| formula | symmetry | theory | formation enthalpy [eV atom⁻¹] | observed |
|---|---|---|---|---|
| BaYMnS4 | P-1 | r2SCAN meta-GGA | -1.8 | - |
| Eu2Pt2In | C2/c | r2SCAN meta-GGA | -1.0 | - |
| LaMg2Cu2Ge2 | R-3m | r2SCAN meta-GGA | -0.5 | - |
| La3Cu3Si | C2/m | r2SCAN meta-GGA | -0.3 | - |
| Rb2Mo9S11 | R-3c | r2SCAN meta-GGA | -0.9 | - |
| BaSn | Cmcm | r2SCAN meta-GGA | -0.8 | - |
| ordered Cs2.5K0.5Bi | P-6m2 | r²SCAN+rVV10 | -0.5 | - |
| Zn2TiO4 | C2/m | r2SCAN meta-GGA | -2.3 | Zn2TiO4 (Fd-3m): formation enthalpy = -393.1 kcal/mol (298 K) |
| Zr3Fe3CuGe2 | P-62m | r2SCAN meta-GGA | -0.4 | - |
| PdCu4Ag | F-43m | r2SCAN meta-GGA | 0.0 | - |
| MnNiCuZn | F-43m | r2SCAN meta-GGA | -0.1 | - |
| Zr2Ni9Sb | P4/mmm | r2SCAN meta-GGA | -0.3 | - |
| ordered W0.75Mo0.25Te0.5SeS0.5 | P3m1 | r²SCAN+rVV10 | -0.5 | - |
| TlAsBr3 | C2/m | r²SCAN+rVV10 | -0.6 | - |
| CaZn2Al | Cmcm | r2SCAN meta-GGA | -0.3 | - |
| SrAu4ZnIn | I-4m2 | r2SCAN meta-GGA | -0.5 | - |
| BiNiO3 | R-3 | r²SCAN+U | -1.1 | - |
| Pd5Sb | C2/m | r2SCAN meta-GGA | -0.3 | - |
| CsS3 | P-1 | r²SCAN+rVV10 | -0.7 | - |
| CuC5NH5Cl3 | P-1 | r²SCAN+rVV10 | -0.3 | - |
| C3H5ClN4O4 | P2_1/c | r²SCAN+rVV10 | -0.2 | - |
| Ca8Sn2Bi | C2/m | r2SCAN meta-GGA | -0.6 | - |
| elpasolite Cs2NaErCl6 | - | r²SCAN+rVV10 | -2.5 | formation enthalpy = -2405 kJ/mol, or -2.493 eV/atom (ideal cryolite (elpasolite), cubic, single crystal, 298 K, solution calorimetry with thermochemical cycle) |
| Pd2Au3In2 | C2/m | r2SCAN meta-GGA | -0.3 | - |
| Ca2Cu3Zn4Al | P-4m2 | r2SCAN meta-GGA | -0.2 | - |
| Ti3V3Sn2 | R32 | r2SCAN meta-GGA | -0.2 | - |
| NaTlPu2Cl8 | P2/m | r²SCAN+rVV10 | -2.2 | - |
| Rb2K3NaBr6 | C2/m | r²SCAN+rVV10 | -1.9 | - |
| zinc tetrafluoroberyllate | I-4 | r2SCAN meta-GGA | -2.9 | - |
| RhRuSe4 | P2_1/c | r2SCAN meta-GGA | -0.5 | - |
| MgF2·2H2O | C2/m | r²SCAN+rVV10 | -2.0 | - |
| SrLa4Mg5 | P4/mmm | r2SCAN meta-GGA | -0.1 | - |